| Compound | Space group | System | measured | Theory | Theoretical smallest valence-to-conduction band gap at the same k-point [eV] |
|---|---|---|---|---|---|
| Ga2AlP3 | P3m1 | (0001) in-plane biaxial strain of +2%, no out-of-plane cell relaxation | - | r²SCAN | 1.938 |
| HfGeTa2O8 | Pmm2 | - | - | r2SCANh | 2.140 |
| silicon dioxide | Pna21 | +1.2% axial strain in the [001] direction | unstrained SiO2 (P42/mnm): optical gap 8.75 eV (single crystal, 290 K, optical absorption threshold) | HSE06 | 7.458 |
| sulphur | P3121 | - | - | GW (G₀W₀@PBEsol) | 3.300 |
| ZrSn3S8 | - | atomically thin sheet | - | PBE | 1.130 |
| ordered Cd0.5Hg0.5S | R3m | +0.5% axial strain in the [11-20] direction | - | HSE06@PBE | 0.963 |
| CaTaBiO6 | F-43m | on the lattice of CaTaNbO6 | - | PBE | 2.034 |
| Zn2GaAl3O8 | Cm | -3% uniaxial strain along [001] | - | vdW-DF-C09 | 2.206 |